C8H24Cl6N2Re (Fm-3m): theory against experiment

Volume. In the lab it is 12.67 Å³/atom (diffraction). Calculations give 12.98 Å³/atom with r2SCAN+rVV10.